Computed values

When triclinic auric bromide (space group P-1, #2) (under an applied pressure of 1.5 GPa) is calculated with r2SCAN+D3(BJ), the atomic volume is 28 Å³/atom. In the lab, AuBr3 (P21/c) at ambient pressure shows a volume of 30.66 Å³/atom (diffraction).

When rhombohedral PbSrTl2Br6 (space group R3, #146) is calculated with r2SCAN meta-GGA, the atomic volume is 39 Å³/atom.